How well do first-principles methods describe VP2O7 (P21)?

### Volume
| source | value | notes |
|---|---|---|
| MACE-MPA-0+D3(BJ) (machine-learned potential) | 12.93 Å³/atom | calculated |
| r²SCAN+U | 12.58 Å³/atom | calculated |
| SevenNet-0 (machine-learned potential) | 13.27 Å³/atom | calculated |
| r²SCAN+rVV10 | 12.32 Å³/atom | calculated |
| PBE+U | 13.12 Å³/atom | calculated |
| DFT-r2SCAN | 12.57 Å³/atom | calculated |
| DFT-PBE | 13.12 Å³/atom | calculated |
| expt. | 12.38 Å³/atom | diffraction |